| compound | symmetry | case | functional | remark | result | experimental value |
|---|---|---|---|---|---|---|
| InNi3 | I4/mmm | in the TaNi3 lattice | PBE | - | net magnetization 0.00 μB/atom | - |
| AlBN2 | Cm | biaxially strained by +1% in the (001) plane, cell otherwise fixed | PW91 | doubtful | hole effective mass (harmonic mean over directions) 0.983 mₑ | - |
| LaYO3 | P3m1 | biaxial ε_∥ = -3.6%, (11-20) plane | CHGNet 0.3.0+D3(BJ) (machine-learned potential) | - | total energy per atom referenced to zero strain 15.62 meV/atom; half-trace of the in-plane stress tensor (compression negative) -4.943 GPa | - |
| WRh3 | P63/mmc | - | SevenNet-0 (machine-learned potential) | - | formation enthalpy -0.33 eV atom⁻¹ | - |
| Ge3Si3N8 | R3 | biaxial ε_∥ = +1.6%, (0001) plane | r2SCAN | - | average electron effective mass 0.35 mₑ | - |
| Pd | Cmcm | - | MEAM (force field) | - | volume 15.4 Å3/atom | Pd (Fm-3m): volume = 14.75 Å³/atom (diffraction) |
| Zn3S2Se | P3m1 | - | PW91 | - | hole effective mass (harmonic mean over directions) 0.319 mₑ | - |
| NdFe3Ni2Zn | P63/mmc | - | PBE | - | formation enthalpy -0.10 eV atom⁻¹ | - |